C$_{9}$H$_{5}$N (P$\bar{1}$), +3% (010) biaxial strain, out-of-plane dimension fixed by rVV10 -> calculated E$_{g}$^dir 2.880 eV
LiScSn$_{2}$O$_{6}$ (R3) by GW (G0W0 from PBEsol) -> calculated E$_{g}$^dir 4.342 eV
LaBi$_{2}$O$_{4}$Cl (P4/mmm) by HSE06 -> calculated E$_{g}$^dir 2.835 eV; vs experiment: LaBi2O4Cl (P21/c): band gap = 2.79 eV (powder, optical absorption edge)
Ruddlesden-Popper Ba$_{2}$ZrO$_{4}$ (I4/mmm), applied [001]–[100] shear of +3% by HSE06 -> calculated E$_{g}$^dir 4.803 eV, strain energy per atom 2.273 meV/atom, shear stress τ 1.441 GPa